{"formula": "TaWGe2Si2", "sg": "Amm2", "xc": "PET-MAD-S 1.6 (machine-learned potential)", "atomic volume [Å³ per atom]": 14.7}
{"formula": "SnGeSi4", "sg": "C222_1", "xc": "PET-OMAD-S (machine-learned potential)", "atomic volume [Å³ per atom]": 22.5}
{"formula": "Ga3Al2Sb5", "sg": "I-4m2", "xc": "DFT (PBE)", "atomic volume [Å³ per atom]": 30.1}
{"formula": "bulk Janus 3R-MoSSe", "xc": "MACE-MPA-0+D3(BJ) (machine-learned potential)", "atomic volume [Å³ per atom]": 18.6}
{"formula": "Ca2CuO2Br2", "sg": "I4/mmm", "lab value": "volume = 18.52 Å³/atom (diffraction)", "xc": "PBE+D3(BJ)", "atomic volume [Å³ per atom]": 17.9}
{"formula": "rubidium fluorosulfite", "sg": "P2_1/m", "lab value": "volume = 19.46 Å³/atom (diffraction)", "xc": "PET-OMat-S (machine-learned potential)", "atomic volume [Å³ per atom]": 20.9}
{"formula": "WN", "sg": "P63mc", "lab value": "WN (P-6m2): volume = 10.23 Å³/atom (diffraction)", "xc": "DFT-LDA", "atomic volume [Å³ per atom]": 11.4}
{"formula": "SnPtSe4", "sg": "Imma", "xc": "DFT (PBE)", "atomic volume [Å³ per atom]": 26.5}